According to TPSS, monoclinic Ba₂LaZrO₆ (space group C2/m, no. 12) has a theoretical E_gap of 0.00 eV.
At the DD-r²SCANH level, orthorhombic LaYO3 (space group Pnma) (+1.2% biaxial strain in the (001) plane) shows a theoretical E_gap of 7.31 eV.
At the DFT (PBEsol) level, orthorhombic WGe₅C₆ (space group C222, no. 21) shows an atomic volume of 12.3 Å³ per atom.
According to DFT (r2SCAN), α-WSnO₄ (+1.5% biaxial strain parallel to (100)) has a lowest zone-center optical phonon frequency (negative if imaginary) of -37.33 cm-1.
At the HISS level, tetragonal Ru₂Ni (space group I4/mmm, no. 139) shows a bulk modulus of 294 GPa.
According to DFT (PBEsol), monoclinic SrPb₅Te₆ (space group C2/m, no. 12) (P = 4.5 GPa) (remark: doubtful) has a mean clamped-ion dielectric constant of 23.57 and a n∞ (orientational average) of 4.854.
According to DFT (PBEsol), Th3N4 (space group R-3m) has an atomic volume of 16.5 Å³ per atom. As measured, it has a volume of 16.94 Å³/atom (diffraction).
At the EAM (force field) level, tetragonal Ta₃Fe (space group P4/mmm, no. 123) (remark: doubtful: it relaxed to a cell whose proportions differ from the given one's by over 8%; without LO-TO splitting) shows a maximum zone-center phonon frequency (no LO-TO splitting) of 201 cm-1.
According to HSE12, trigonal CV₂ (space group P3̄m1, no. 164) (uniaxially strained by +2% along [0001]) has a theoretical E_gap of 0.00 eV. When unstrained VC0.5 (alloy, orthorhombic, Pbcn) is measured, the band gap is 0 eV (a metal, no gap).
According to DFT (PBEsol), tetragonal CsIF (space group I4/mmm, no. 139) has a bulk modulus of 19 GPa.
According to DFT-LDA, trigonal BaAlSnH (space group P3m1, no. 156) (at the lattice parameters of SrAlSnH) has a theoretical E_gap of 0.75 eV.
According to SevenNet-0 (machine-learned potential), rhombohedral BaSr₂Sc₄O₉ (space group R3̄m, no. 166) has a stiffness matrix element C44 of 34.16 GPa, a highest phonon frequency at q = 0 for the cell used in the calculation of 716.2 cm-1, a Voigt-Reuss-Hill Poisson ratio ν_VRH of 0.294, a polycrystalline longitudinal sound velocity of 6.524 km s⁻¹, a polycrystalline shear wave velocity of 3.521 km s⁻¹ and an elastic Debye temperature θD of 480.7 K.